Simulation summary

r²SCAN run on RbTaO3 (11-20) in #194 finished: E_surf = 0.6 J m-2
r²SCAN run on Sc6Al2N in #225 finished: volume per atom = 19 A^3/atom
r2SCANh run on high-pressure delta-V2O5 finished: computed E_g^dir = 2.65 eV, mass density = 4.27 g/cm3, E_hull (compound itself excluded from the hull) = 59 meV atom⁻¹; vs measured: V2O5 (Pmmn): smallest direct gap 2.3 eV (powder, diffuse reflectance); V2O5 (rhombic, Pmmn): density 3.357 g/cm³ (291 K)
r²SCAN run on CoAl3 (100) in #62, without spin polarization finished: workfunction = 4.3 eV
GGA-PBEsol run on TiVB3 (170) in #63 finished: workfunction = 4.7 eV
r²SCAN run on Nb5Si3 in I4/mcm finished: volume per atom = 16 A^3/atom; vs measured: volume 15.91 Å³/atom (diffraction)
r²SCAN run on Ni4TlPb4Bi8 (100) in #6, without spin polarization finished: E_surf = 0.2 J m-2
r²SCAN run on Ru2TaO6 in P42/mnm, (100) surface finished: E_surf = 1.6 J m-2